| formula | space group | functional | remark | bulk elastic modulus [GPa] | experiment |
|---|---|---|---|---|---|
| ordered ScGa<sub>0.5</sub>Al<sub>0.5</sub>O<sub>3</sub> | R3 | GGA-PBEsol | - | 189 | - |
| bcc Fe | - | optB88-vdW | - | 194 | bulk modulus 168 GPa (bcc) |
| B2 SiCo | - | MACE-MPA-0 (machine-learned potential) | doubtful: the cell is unstable against strain in DFT | 264 | SiCo (P213): bulk modulus 207 GPa |
| alpha-AlF3 | R-3c | optB88-vdW | - | 44 | bulk modulus 53.06 GPa (powder, 295 K, diamond-anvil X-ray diffraction) |